First-principles data

| formula | symmetry | case | functional | remark | result | experiment |
|---|---|---|---|---|---|---|
| AlC2Nb | P63mc | - | HSE06@PBE | - | computed bandgap energy 1.33 eV | - |
| SiGe | P3m1 | - | GFN1-xTB (tight binding) | - | V/N 23.1 Å³ per atom | - |
| HgPbF6 | P4/mmm | on the lattice of HgGeF6 | PBE+D3(BJ) | - | density of states N(E) averaged over approximately EF ± 0.2 eV 0.112 states/eV per atom | - |
| HfMoN2 | P-6m2 | biaxially strained by -0.75% in the (0001) plane | DFT (PBEsol) | - | V/N 10.5 Å³ per atom | - |
| ZnTiWO6 | Cm | -1% uniaxial strain along [100] | DFT (PBE) | doubtful | directional harmonic mean hole mass ⟨1/mh*⟩⁻¹ 1.900 m0 | - |
| NaNbSe2 | P63/mmc | biaxially strained by +2.4% in the (0001) plane | DFT (PBE) | - | CBM effective mass 0.60 m0 | - |
| Li2S7SrTa2 | I4/mmm | at a pressure of 8 GPa | r²SCAN+SOC | doubtful: the average over energy may be far from the value at the Fermi level itself, and can even change the other way | density of states N(E) averaged over approximately EF ± 0.4 eV 0.117 states/eV per atom | - |
| AsBrCu2 | P3m1 | +3% strain along the [11-20] axis, no transverse cell relaxation | DFT (PBE) | - | density of states N(E) averaged over approximately EF ± 0.2 eV 0.423 states/eV per atom; mean Fermi speed 4.524 10⁵ m/s; strain energy 2.719 meV per atom; uniaxial stress (tension positive) 1.360 GPa | - |
| Ni2O3Pb | Cmmm | - | DFT (r2SCAN) | - | a 3.720 Å; b 11.66 Å; lattice parameter c 3.729 Å; ρ_calc 7.652 g/cc; average nearest-neighbor distance ⟨dNN⟩ 2.000 Å; shortest Ni nearest-neighbour distance 1.868 Å | - |
| ordered Mg0.5Hg0.5S | R3m | - | DFT (LDA) | - | V/N 23.3 Å³ per atom | - |
| LiNbS3 | C2/m | - | LAK | doubtful: it includes the strain energy of another functional's geometry | formation enthalpy -1.14 eV atom⁻¹ | - |
| MgZn3O4 | Amm2 | +1% uniaxial strain along [100] | DFT (PBE) | - | CBM effective mass 0.22 m0 | - |
| half-Heusler CoNbSb | - | biaxially strained by +2.4% in the (001) plane | PET-OMAD-S (machine-learned potential) | - | V/N 17.6 Å³ per atom | - |
| GeN2OSi | Cm | under uniaxial strain of +1.2% in the [001] direction | DFT (PBEsol) | - | a 5.631 Å; b 9.095 Å; lattice parameter c 5.054 Å; ρ_calc 3.714 g/cc; average nearest-neighbor distance ⟨dNN⟩ 1.713 Å; shortest Si nearest-neighbour distance 1.638 Å | - |
| CuO3Sn | R32 | - | SevenNet-l3i5 (machine-learned potential) | - | softest optical mode frequency at q = 0 (negative if unstable) 70.00 cm^-1 | - |
| B4CdOs4Pb | Cmmm | - | PET-OMat-S (machine-learned potential) | - | softest optical mode frequency at q = 0 (negative if unstable) -70.09 cm^-1 | - |
| AgCuIn | Imma | - | DFT (LDA) | - | density of states N(E) averaged over approximately EF ± 0.2 eV 0.298 states/eV per atom | - |
| stishovite (O2Si) | P42/mnm | - | PBE0 | - | computed bandgap energy 8.23 eV | optical gap 8.75 eV (single crystal, 290 K, optical absorption threshold) |
| Cd2Zn6S5Se3 | P3m1 | +1% biaxial strain in the (11-20) plane | DFT (PBEsol) | - | strain component in the direction normal to (11-20) -0.901 % | - |
| Ta3SeI7 | P63mc | - | PBE+D3(BJ) | without LO-TO splitting | maximum zone-center phonon frequency (no LO-TO splitting) 272 cm^-1 | - |
| ordered SnS0.75Se0.25 | - | free-standing 2D crystal, +2.25% in-plane biaxial strain | RPBE | - | ionization potential (IP) 4.25 eV | - |
| Bi2FeO6Ru | R3 | -1.5% (0001) biaxial strain, out-of-plane dimension fixed | DFT (PBEsol) | - | average nearest-neighbor distance ⟨dNN⟩ 2.051 Å; shortest Bi nearest-neighbour distance 2.346 Å; distance from Bi to its farthest first-shell neighbor 2.424 Å | - |
| ordered Zr0.6Ti0.4O2 | I4/mmm | at a pressure of 3 GPa | DFT (PBE) | - | relative change in volume ΔV/V0 -1.227 % | - |
| RuSi2 | Fm-3m | fixed CoSi2 cell | DFT (PBE) | without LO-TO splitting | maximum zone-center phonon frequency (no LO-TO splitting) 383 cm^-1 | - |
| Ba2FeO6Ta | P4/mmm | - | DFT (LDA) | - | V/N 12.7 Å³ per atom | - |
| CdSnCl4 | C2/m | - | DFT (LDA) | - | CBM effective mass 0.61 m0 | - |
| CaCu5-type Co5Y | - | - | DFT (r2SCAN) | - | V/N 13.7 Å³ per atom | volume 13.88 Å³/atom (diffraction) |
| CdCl2 | Pnnm | - | DFT (PBE) | - | computed direct gap Eg,dir 2.861 eV | CdCl2 (R-3m): band gap 6.4 eV (single crystal, near-normal-incidence reflectance) |
| Cl7Ga4 | R-3m | - | DFT (PBEsol) | - | directional harmonic mean hole mass ⟨1/mh*⟩⁻¹ 2.609 m0 | - |
| TeMoO6 | P4/mmm | - | MACE-MPA-0 (machine-learned potential) | - | bulk modulus K 165 GPa | - |
| GeSb2Se2Te2 | I-4m2 | at a pressure of 2 GPa | MACE-MPA-0 (machine-learned potential) | - | V/N 27.6 Å³ per atom | - |
| BaSrScTaO6 | P42/mmc | - | DFT (PBEsol) | - | V/N 13.4 Å³ per atom | - |